Computed values

Hf-Ta-Cr compound HfTa3Cr4 (No. 123) / DFT-PBEsol / volume per atom 15 A^3/atom
Ru-Ag-Co-Al compound RuAgCo2Al4 (No. 139) / PET-OMat-S (machine-learned potential) / volume per atom 13 A^3/atom
rhodium phosphide (Rh3P2) (No. 115) / PET-OMat-S (machine-learned potential) / volume per atom 14 A^3/atom
Cu2GeTe3 (Imm2), +0.5% uniaxial strain along [001] / PET-MAD-S 1.6 (machine-learned potential) / volume per atom 27 A^3/atom
kesterite copper zinc silicon sulfide / AM05 / volume per atom 18 A^3/atom [experiment: Cu2ZnSiS4 (Pmn21): volume 18.26 Å³/atom (296 K, diffraction)]
W4TeS7 (No. 160) / rev-vdW-DF2 / volume per atom 19 A^3/atom
ZrMnRh2 (P4/mmm) / DFT-PBEsol / volume per atom 15 A^3/atom
Hf2MoSiC4 (No. 156), P3m1 order with 20% unlike pairs / DFT-PBEsol / volume per atom 14 A^3/atom
MgHg3TeSe3 (Cm) / DFT-PBEsol / volume per atom 30 A^3/atom
scandium bismuth sulfide (ScBiS) (No. 129) / DFT-PBEsol / volume per atom 23 A^3/atom
Ga4N3F3 (Cm) / DFT-PBEsol / volume per atom 11 A^3/atom
Ba-Ca-Pb compound BaCaPb (No. 129) / PET-OMat-S (machine-learned potential) / volume per atom 41 A^3/atom
silver lutetium sulfide (AgLuS2) (No. 166) / DFT-PBEsol / volume per atom 20 A^3/atom
Rh-Ni compound RhNi4 (No. 139), -1% biaxial strain in the (001) plane / SevenNet-l3i5 (machine-learned potential) / volume per atom 12 A^3/atom
actinium copper fluoride (AcCuF6) (No. 166) / SevenNet-l3i5+D3(BJ) (machine-learned potential) (remark: not the ground state) / volume per atom 13 A^3/atom
GdO2 (Fm-3m) / SevenNet-l3i5 (machine-learned potential) / volume per atom 14 A^3/atom